- Hf2TiMoSi2 (P21/m), +1.2% biaxial strain in the (010) plane: DFT-PBE lattice constant a 7.018 Å, lattice constant b 3.522 Å, lattice constant c 8.343 Å, density 8.970 g/cm³, mean distance to the nearest neighbour 2.623 Å, shortest distance from Hf to its first shell of neighbours 2.735 Å
- SiO<sub>2</sub> (P6<sub>3</sub>22): DFT-PBE lattice constant a 5.113 Å, lattice constant c 8.629 Å, density 2.042 g/cm³, mean distance to the nearest neighbour 1.620 Å [experiment: a = 5.01 Å (β-tridymite (intermediate)); SiO2 (hexagonal quartz-like): density = 2.65 g/cm³]
- Li<sub>3</sub>Al<sub>2</sub> (R-3m), biaxial ε<sub>∥</sub> = +3.6%, (11-20) plane: DFT (r2SCAN) lattice constant a 4.555 Å, density 1.447 g/cm³, mean distance to the nearest neighbour 2.743 Å, shortest distance from Al to its first shell of neighbours 2.705 Å, longest distance from Al to its first shell of neighbours 3.341 Å, strain normal to the (11-20) plane -0.429 % [experiment: unstrained Li3Al2 (R-3m): a = 4.508, c = 14.259 Å]
- ZrTiNb<sub>4</sub>N<sub>6</sub> (C2), biaxial ε<sub>∥</sub> = -0.8%, (001) plane: DFT (r2SCAN) lattice constant a 5.446 Å, lattice constant b 9.134 Å, lattice constant c 5.417 Å, density 7.691 g/cm³, mean distance to the nearest neighbour 2.152 Å, shortest distance from Nb to its first shell of neighbours 2.135 Å
- Ag3AuI4 (P3m1): PBE+D3(BJ) lattice constant a 4.400 Å, lattice constant c 14.64 Å, density 6.954 g/cm³, mean distance to the nearest neighbour 2.863 Å, shortest distance from Ag to its first shell of neighbours 2.869 Å, longest distance from Ag to its first shell of neighbours 2.974 Å
- Zr<sub>2</sub>CoP<sub>2</sub> (P6<sub>3</sub>/mmc): DFT-PBE lattice constant a 3.806 Å, lattice constant c 12.83 Å
- NaLiNb<sub>2</sub>O<sub>6</sub> (R3): DFT-PBEsol lattice constant a 5.335 Å, lattice constant c 13.80 Å, density 4.565 g/cm³, mean distance to the nearest neighbour 1.957 Å, shortest distance from Li to its first shell of neighbours 2.190 Å, longest distance from Li to its first shell of neighbours 2.220 Å
- ordered CdS<sub>0.8</sub>Te<sub>0.2</sub> (R3m), +0.75% [0001] uniaxial strain: DFT-PBEsol lattice constant a 4.201 Å, lattice constant c 52.19 Å, density 5.109 g/cm³, mean distance to the nearest neighbour 2.553 Å, shortest distance from Te to its first shell of neighbours 2.739 Å, longest distance from Te to its first shell of neighbours 2.811 Å
- β-BeO: DFT (r2SCAN) lattice constant a 4.612 Å, lattice constant c 2.686 Å, density 2.908 g/cm³, mean distance to the nearest neighbour 1.614 Å [experiment: a = 4.75, c = 2.74 Å (β), density = 2.69 g/cm³ (rutile, high-temperature form, above about 2050 C)]
- 2H-CuGaO2 (P63/mmc): DFT-PBEsol lattice constant a 2.971 Å, lattice constant c 11.41 Å, density 6.297 g/cm³, mean distance to the nearest neighbour 1.878 Å, shortest distance from O to its first shell of neighbours 1.840 Å, longest distance from O to its first shell of neighbours 1.991 Å [experiment: CuGaO2 (R-3m): density = 6.034 g/cm³ (X-ray)]
- RuCoSi<sub>4</sub> (R-3m): DFT-PBE lattice constant a 3.758 Å, lattice constant c 20.55 Å, density 5.398 g/cm³, mean distance to the nearest neighbour 2.324 Å, shortest distance from Co to its first shell of neighbours 2.272 Å, longest distance from Co to its first shell of neighbours 2.335 Å
- TaAg<sub>3</sub> (Pm-3m), +3% [111] uniaxial strain: DFT-PBE lattice constant a 4.180 Å, density 11.48 g/cm³, mean distance to the nearest neighbour 2.916 Å, shortest distance from Ag to its first shell of neighbours 2.916 Å, longest distance from Ag to its first shell of neighbours 2.994 Å, mean transverse strain -0.941 %
- rhombohedral Al<sub>4</sub>C<sub>3</sub> (R-3m), biaxial ε<sub>∥</sub> = -0.8%, (0001) plane: DFT-PBE lattice constant a 3.327 Å, lattice constant c 25.18 Å, density 2.971 g/cm³, mean distance to the nearest neighbour 1.968 Å, shortest distance from C to its first shell of neighbours 1.928 Å, longest distance from C to its first shell of neighbours 2.192 Å [experiment: unstrained Al4C3 (D7_1, R-3m): a = 3.338, c = 25.117 Å; unstrained Al4C3 (hexagonal, R-3m): density = 2.95 g/cm³ (298 K)]
- TiNbMo<sub>2</sub> (Imm2), biaxial ε<sub>∥</sub> = -1.5%, (001) plane: DFT-PBE lattice constant a 3.144 Å, lattice constant b 4.407 Å, lattice constant c 9.348 Å, density 8.530 g/cm³, mean distance to the nearest neighbour 2.708 Å, shortest distance from Ti to its first shell of neighbours 2.709 Å
- CsSnClI2 (P4/mmm), at 2 GPa: DFT-PBE lattice constant a 6.149 Å, lattice constant c 5.411 Å, density 4.390 g/cm³, mean distance to the nearest neighbour 3.131 Å, shortest distance from I to its first shell of neighbours 3.075 Å, longest distance from I to its first shell of neighbours 3.075 Å
- Hf<sub>2</sub>Ti<sub>2</sub>AlN<sub>3</sub> (P-3m1), at 16 GPa: DFT-PBEsol lattice constant a 3.008 Å, lattice constant c 23.42 Å, density 9.443 g/cm³, mean distance to the nearest neighbour 2.192 Å, shortest distance from Ti to its first shell of neighbours 2.044 Å, longest distance from Ti to its first shell of neighbours 2.110 Å
- Zr<sub>2</sub>CS MAX phase (P6<sub>3</sub>/mmc): DFT (r2SCAN) lattice constant a 3.428 Å, lattice constant c 12.20 Å, density 6.061 g/cm³, mean distance to the nearest neighbour 2.418 Å [experiment: a = 3.411, c = 12.147 Å (211 MAX phase, hexagonal, ceramic, XRD Rietveld refinement), density = 6.2 g/cm³]
- InGaAl₂Sb₄ (indium gallium aluminum antimonide) (P1, No. 1), Cm-type order, 46% pairs of dissimilar atoms: DFT-PBE lattice constant a 4.471 Å, lattice constant b 7.729 Å, lattice constant c 7.757 Å, density 4.766 g/cm³, mean distance to the nearest neighbour 2.708 Å
- TaPtS<sub>4</sub> (P2/m): PBE+D3(BJ) lattice constant a 5.490 Å, lattice constant b 3.496 Å, lattice constant c 5.971 Å, density 7.308 g/cm³, mean distance to the nearest neighbour 2.425 Å, β of the conventional cell 90.52 °
- ordered Mg<sub>0.4</sub>Zn<sub>0.6</sub>O (Imm2), biaxial ε<sub>∥</sub> = -0.5%, (001) plane: DFT (r2SCAN) lattice constant a 3.212 Å, lattice constant b 16.01 Å, lattice constant c 4.592 Å, density 4.568 g/cm³, mean distance to the nearest neighbour 1.966 Å, shortest distance from Mg to its first shell of neighbours 1.959 Å
- In<sub>3</sub>GaSe<sub>2</sub>S<sub>2</sub> (R3m), biaxial ε<sub>∥</sub> = -0.5%, (0001) plane: PBE+D3(BJ) lattice constant a 3.866 Å, lattice constant c 48.70 Å, density 5.027 g/cm³, mean distance to the nearest neighbour 2.548 Å, shortest distance from In to its first shell of neighbours 2.532 Å, longest distance from In to its first shell of neighbours 2.789 Å
- InGaAl2N4 (I-4), at 10 GPa: DFT-PBEsol lattice constant a 4.490 Å, lattice constant c 8.897 Å, density 5.454 g/cm³, mean distance to the nearest neighbour 1.902 Å
- AuAg7InSn (Pm): DFT (r2SCAN) lattice constant a 5.101 Å, lattice constant b 3.146 Å, lattice constant c 11.87 Å, density 10.41 g/cm³, mean distance to the nearest neighbour 2.881 Å, β of the conventional cell 96.72 °
- ordered Sn<sub>0.25</sub>Ge<sub>0.5625</sub>Si<sub>0.1875</sub> (P3m1): DFT-PBEsol lattice constant a 4.131 Å, lattice constant c 27.13 Å, density 5.023 g/cm³, mean distance to the nearest neighbour 2.487 Å, shortest distance from Si to its first shell of neighbours 2.404 Å, longest distance from Si to its first shell of neighbours 2.557 Å
- Sc<sub>2</sub>GeSb<sub>2</sub>Se<sub>7</sub> (P-3m1), biaxial ε<sub>∥</sub> = +0.75%, (0001) plane: rev-vdW-DF2 lattice constant a 3.984 Å, lattice constant c 22.29 Å, density 5.197 g/cm³, mean distance to the nearest neighbour 2.768 Å, shortest distance from Sc to its first shell of neighbours 2.632 Å, longest distance from Sc to its first shell of neighbours 2.889 Å
- SnZrSi2O8 (Amm2), at 1.5 GPa: DFT-PBEsol lattice constant a 3.629 Å, lattice constant b 5.943 Å, lattice constant c 11.85 Å, density 5.120 g/cm³, mean distance to the nearest neighbour 1.858 Å, mean distance from the Sn site to its 4 nearest neighbours 1.961 Å
- Sc3InN4 (I4/mmm), -1% biaxial strain in the (001) plane: DFT-PBEsol lattice constant a 4.466 Å, lattice constant c 9.121 Å, density 5.582 g/cm³, mean distance to the nearest neighbour 2.215 Å, shortest distance from N to its first shell of neighbours 2.185 Å, longest distance from N to its first shell of neighbours 2.376 Å
- Na<sub>4</sub>AsF (R-3m): DFT-PBEsol lattice constant a 5.000 Å, lattice constant c 16.86 Å, density 2.538 g/cm³, mean distance to the nearest neighbour 2.524 Å
- SrCa<sub>2</sub>Cu<sub>3</sub>O<sub>6</sub> (Cmmm): DFT-PBE lattice constant a 5.516 Å, lattice constant b 16.55 Å, lattice constant c 3.297 Å, density 5.013 g/cm³, mean distance to the nearest neighbour 2.097 Å
- HfWO<sub>5</sub> (Pm): DFT (r2SCAN) lattice constant a 6.380 Å, lattice constant b 3.781 Å, lattice constant c 7.496 Å, density 8.129 g/cm³, mean distance to the nearest neighbour 1.898 Å, β of the conventional cell 92.03 °
- PbCdSe<sub>2</sub> (P-6m2): PBE+D3(BJ) lattice constant a 4.328 Å, lattice constant c 16.58 Å, density 5.899 g/cm³, mean distance to the nearest neighbour 2.707 Å
- B1 RbCl: DFT (r2SCAN) lattice constant a 6.611 Å, density 2.780 g/cm³, mean distance to the nearest neighbour 3.306 Å [experiment: a = 6.56 Å (NaCl type (B1)), density = 2.76 g/cm³ (NaCl type)]